1. AlIn5TeSe3S2, ultrathin sheet: HSE06@PBE (remark: doubtful) ionization potential 6.19 eV
2. BeMgO2(11-20) (#156), slab thickness = 7.6 Å: LDA ionization potential 5.68 eV
3. ordered Cs0.5Rb0.5O(100) (#44), slab thickness = 8.4 Å: GGA-PBEsol ionization potential 1.96 eV
4. Sc5InN6 (C2/m), (100) surface, 9.5 Å film: GGA-PBE ionization potential 3.52 eV
5. GeSiAs2O (Cc), (010) surface, 12.7 Å film: AM05 ionization potential 5.09 eV
6. B-Ta2O5 (C2/c), (001) surface, 5.4 Å film: HSE06@PBE ionization potential 8.64 eV
7. tetragonal WO3 (P4/ncc), (100) surface, 5.2 Å film: r²SCAN ionization potential 8.70 eV
8. Ga2NAs(11-20) (#160), slab thickness = 7.3 Å: LDA ionization potential 5.16 eV
9. NiAs-type MgTe(10-10), slab thickness = 7.3 Å: GGA-PBE ionization potential 5.64 eV
10. stishovite (SiO2) (#136), (100) slab, slab thickness = 4.2 Å: HSE06@PBE ionization potential 10.24 eV; vs expt.: SiO2 (amorphous): ionisation energy = 9.4 eV
11. α-Al2O3 (R-3c), (0001) surface, 4.3 Å film: GGA-PBEsol ionization potential 5.59 eV
12. Sb6Se2Te7 (#12), ultrathin sheet, number of layers: 2: LDA ionization potential 5.16 eV
13. α-YbH2(100), slab thickness = 11.3 Å: HSE (remark: 4f levels left out) ionization potential 6.09 eV
14. SrFe2As2 (I4/mmm), (101) surface, 3.8 Å film: r²SCAN (remark: doubtful) ionization potential 4.56 eV
15. ordered Al0.25In0.75Se (#1), ultrathin sheet, number of layers: 4: rVV10 (remark: doubtful) ionization potential 5.53 eV
16. 1T-SnSe2 (#164), ultrathin sheet, number of layers: 3: LDA ionization potential 6.12 eV
17. MgGeP2 (I-42d), (110) surface, 4.1 Å film: HSE06@PBE ionization potential 6.09 eV
18. Sb2S3 (#12), ultrathin sheet, 1 monolayer: PBE+D3(BJ) ionization potential 6.09 eV
19. SnSSe (#186), ultrathin sheet, number of layers: 3: PBE+D3(BJ) (remark: doubtful) ionization potential 6.37 eV
20. ordered Sn0.75Ge0.25O, ultrathin sheet: BLYP (remark: doubtful) ionization potential 5.12 eV
21. Ca3MnO4(010) (#12), slab thickness = 6.6 Å: GGA-PBEsol ionization potential 2.34 eV
22. Te-I(0001), slab thickness = 6.0 Å: r²SCAN ionization potential 5.85 eV; vs expt.: Te (P3121): ionisation energy = 4.9 eV (photoemission threshold)
23. ZnTe, (10-10)-oriented film, ~11 Å thick, outermost Te replaced by S: GGA-PBE ionization potential 5.47 eV
24. Li2FeCoO4(010) (#12), slab thickness = 4.2 Å: PBE+U ionization potential 4.45 eV
25. ScGaZnO4(11-20) (#160), slab thickness = 8.2 Å: HSE03 ionization potential 6.74 eV
26. InScZnO4 (R3m), (11-20) surface, 6.8 Å film: GGA-PBEsol ionization potential 5.48 eV
27. Ti2N2O (Cmc21), (010) surface, 12.1 Å film: GGA-PBE ionization potential 4.65 eV
28. Ge-III(001), film thickness: 10.5 Å, termination: H: r²SCAN ionization potential 5.26 eV
29. rock-salt BaS(110), slab thickness = 6.8 Å: GGA-PBEsol ionization potential 3.49 eV; vs expt.: BaS (cubic, Fm-3m): ionisation energy = 4.9 eV (298 K, photoelectric threshold)
30. AlN (F-43m), (110) surface, 10.8 Å film: r²SCAN ionization potential 5.75 eV; vs expt.: AlN (P63mc): ionisation energy = 9.5 eV (air-exposed epitaxial film, unchanged after sputter and anneal, synchrotron ARUPS)
31. 3R-WS2 (#160), ultrathin sheet, number of layers: 4: optB88-vdW (remark: doubtful) ionization potential 5.27 eV; vs expt.: WS2 (R3m): ionisation energy = 5.74 eV (film, 1 layer)
32. ordered HgS0.5Se0.5(11-20) (#156), slab thickness = 10.6 Å: GGA-PBEsol ionization potential 5.48 eV